{"formula": "monoclinic C2H4Sb4", "sg": "#14", "xc": "LDA", "calculated band gap E_g [eV]": 0.00}
{"formula": "cubic K3SeO4F", "sg": "#215", "case": "on the lattice of K3TeO4F", "xc": "HSE06", "calculated band gap E_g [eV]": 5.95}
{"formula": "hexagonal LaCmBr3Cl3", "sg": "#174", "case": "-1.5% uniaxial strain along [11-20]", "xc": "r2SCAN50", "calculated band gap E_g [eV]": 7.72}
{"formula": "monoclinic ordered Cs0.5Rb0.5O", "sg": "#15", "case": "on the lattice of CsKO2", "xc": "GW (G₀W₀@r2SCAN)", "calculated band gap E_g [eV]": 3.91}
{"formula": "monoclinic C32H22O2", "sg": "#14", "xc": "HSE06+D3", "calculated band gap E_g [eV]": 2.34}
{"formula": "Zr2Ti4GeAs2", "sg": "Amm2", "xc": "AM05", "calculated band gap E_g [eV]": 0.00}
{"formula": "tetragonal WRuCu", "sg": "#107", "case": "on the lattice of NbRuCu", "xc": "HSE06", "calculated band gap E_g [eV]": 0.00}
{"formula": "orthorhombic ZrNb2Ti3Ge2Si", "sg": "#38", "case": "-1.2% biaxial strain in the (010) plane", "xc": "rMS-RPBEl", "calculated band gap E_g [eV]": 0.00}
{"formula": "orthorhombic ZrPdSi", "sg": "#62", "case": "at 4 GPa", "xc": "HSE06", "calculated band gap E_g [eV]": 0.00}
{"formula": "tetragonal MgZrBi", "sg": "#129", "xc": "HSE06", "calculated band gap E_g [eV]": 0.00}
{"formula": "tetragonal CaPbTe2", "sg": "#123", "xc": "HSE06", "calculated band gap E_g [eV]": 1.40}
{"formula": "orthorhombic CN", "sg": "#58", "xc": "HSE12s", "calculated band gap E_g [eV]": 5.66}
{"formula": "trigonal CsMoSeO6", "sg": "#149", "case": "on the lattice of CsMoTeO6", "xc": "HSE06", "calculated band gap E_g [eV]": 0.00}
{"formula": "Ni2CoAl3", "sg": "Cmmm", "xc": "WC", "calculated band gap E_g [eV]": 0.00}
{"formula": "tetragonal Sc5SiTe4", "sg": "#87", "case": "+1.5% biaxial strain in the (001) plane", "xc": "r2SCAN", "calculated band gap E_g [eV]": 0.00}
{"formula": "tetragonal UPS", "sg": "#139", "observed": "UPS (P4/nmm): band gap 0 eV (metallic, no gap)", "xc": "PBEsol", "calculated band gap E_g [eV]": 0.00}
{"formula": "monoclinic Ca3MgMo4O16", "sg": "#5", "xc": "HSE06", "calculated band gap E_g [eV]": 4.16}
{"formula": "beta-acetonitrile (C2H3N)", "sg": "Cmc21", "case": "at 4 GPa", "xc": "DD-PBE0", "calculated band gap E_g [eV]": 9.32}
{"formula": "AgGaS2", "sg": "P3m1", "case": "+3% uniaxial strain along [11-20], other dimensions held", "observed": "unstrained AgGaS2 (I-42d): band gap 2.73 eV (direct)", "xc": "GW (G₀W₀@HSE06)", "calculated band gap E_g [eV]": 1.72}
{"formula": "rhombohedral Ca3FeRuO8", "sg": "#160", "case": "on the lattice of Ba3FeRuO8", "xc": "HSE06", "calculated band gap E_g [eV]": 0.00}
{"formula": "tetragonal SeO3", "sg": "#114", "case": "at 4 GPa", "xc": "evGW0@r2SCAN", "calculated band gap E_g [eV]": 5.53}
{"formula": "rhombohedral Sc2FeVO6", "sg": "#146", "case": "-2.4% biaxial strain in the (0001) plane, other dimensions held", "xc": "HSE06", "remark": "doubtful", "calculated band gap E_g [eV]": 1.98}
{"formula": "C3S2", "sg": "Cmce", "case": "+4.5% shear strain between [100] and [010]", "xc": "PBE0", "calculated band gap E_g [eV]": 3.54}
{"formula": "tetragonal La2FeIr4Ge3", "sg": "#115", "xc": "r2SCAN", "remark": "not the ground state", "calculated band gap E_g [eV]": 0.00}